formula  space group  system  theory  remark  highest phonon wavenumber at q = 0 (without LO–TO splitting) [cm-1]  measured
PdAu2Sn4  #166  uniaxially strained by +3% along [0001]  PBEsol  without LO-TO splitting  166  -
MgAgIn  #216  -  LDA  without LO-TO splitting  206  -
B3N2Sb  #115  -  r2SCAN  without LO-TO splitting  1132  -
AgCr4NiS8  #216  lattice parameters set to AgCr4NiSe8 values  PBEsol  doubtful; without LO-TO splitting  328  -
β-silver aluminum oxide  -  uniaxially strained by +4.5% along [001]  PBEsol  without LO-TO splitting  809  unstrained AgAlO2 (3-layer polytype, R-3m): highest zone-centre phonon = 711 cm⁻¹ (powder, Raman)
Cd3Hg3Se2Te4  #8  -  Stillinger-Weber (force field)  without LO-TO splitting  235  -
KGeO6I  P312  -  r2SCAN  without LO-TO splitting  716  -
NaSrRhF6  #149  -  r2SCAN  without LO-TO splitting  541  -
L12-ordered CrPt3  -  (110) in-plane biaxial strain of +2.25%  PET-OMat-S (machine-learned potential)  without LO-TO splitting  196  -
Hf2ZnN  #194  at a pressure of 6 GPa  PBEsol  without LO-TO splitting  579  -
Rb3K2I5  #71  -  PBEsol  without LO-TO splitting  149  -
Sc2HfN2  #166  -  PET-MAD-S 1.6 (machine-learned potential)  without LO-TO splitting  521  -